Simulation summary

Crystal  Symmetry  System  Functional  Result  lab value
Zn₃MgSeTe₃  R3m  in the MgCd₃SeTe₃ lattice  PBEsol  mean electron mass 0.07 electron masses  -
C₁₀H₈N₂  P2₁/c  -  r2SCAN+rVV10+SOC  volume 10.1 Å³ per atom  volume = 10.67 Å³/atom (100 K, diffraction)